Calculated properties

KBe<sub>2</sub>BO<sub>3</sub>F<sub>2</sub> (R32), -2.25% biaxial strain in the (10-10) plane by rMS-RPBEl → theoretical smallest direct gap 6.791 eV; vs experiment: unstrained KBe2BO3F2 (R32): optical gap = 8.43 eV (UV absorption edge)
BaCa3Te4 (Pm-3m) by r2SCANh → theoretical smallest direct gap 2.452 eV
Cr<sub>2</sub>Ir (Cmcm), +3.38% shear strain between [100] and [010] by DFT (PBEsol) → density of states within about 0.2 eV of the Fermi level 1.189 states/eV per atom, energy relative to the unstrained cell 6.738 meV/atom, shear stress 5.248 GPa
W<sub>4</sub>NiGaC<sub>2</sub> (P-6m2) by MACE-MPA-0 (machine-learned potential) → formation energy 0.0 eV/atom
MgScPtAu (F-43m), on the lattice of MgScPtCu by DFT (PBEsol) → density of states within about 0.2 eV of the Fermi level 0.438 states/eV per atom, mean Fermi velocity 8.788 10⁵ m/s, Drude plasma energy (mean over directions) 7.141 eV, resistivity times mean free path, ρλ (mean over directions) 8.240 10⁻¹⁶ Ω m²
Ta<sub>2</sub>TiWSi<sub>4</sub> (Pmm2) by DFT (PBEsol) → volume 15 Å³/atom
RbTaAs<sub>2</sub> (I-42d) by rSCAN → volume 36 Å³/atom
Pt3Ga (Pm-3m), on the lattice of Pt3Sn by DFT (r2SCAN) (remark: doubtful) → lowest optical phonon at the zone centre (negative if imaginary) 56.64 cm⁻¹
Co<sub>2</sub>VSi<sub>2</sub> (I4/mmm) by DFT (PBEsol) → density of states within about 0.2 eV of the Fermi level 0.705 states/eV per atom, shear modulus (Hill average) 81.68 GPa, Young's modulus (Hill average) 216.3 GPa, elastic constant C11 289.5 GPa, elastic constant C12 156.0 GPa, elastic constant C13 147.9 GPa
PtRh<sub>2</sub> (I4/mmm) by hybrid DFT (HSE06) → theoretical band gap 0.0 eV
Hf<sub>3</sub>BN<sub>2</sub> (Immm), -1.5% biaxial strain in the (001) plane by HSE03 → volume 12 Å³/atom
tetragonal scheelite BVO by r2SCAN+D3(BJ) → formation energy -2.1 eV/atom